First-principles data

## BaSrTi₂O₆ (P4/mmm)
optB88-vdW results
remark: doubtful: the cells may differ in a second way, such as a distortion that only some of them made, so their differences needn't come from the stated change
volume: 12.6 Å³/atom

## Sn₂Cu₅Te₇ (C2)
PET-OMat-S (machine-learned potential) results
volume: 28.7 Å³/atom

## TiVMoN3 (P3m1)
GGA-PBE results
volume: 9.5 Å³/atom

## CoCrO₄ (Cmcm), +2.4% biaxial strain parallel to (010)
GGA-PBE results
remark: doubtful
volume: 11.6 Å³/atom
experimental value: unstrained CoCrO4 (Cmcm): volume 11.92 Å³/atom (diffraction)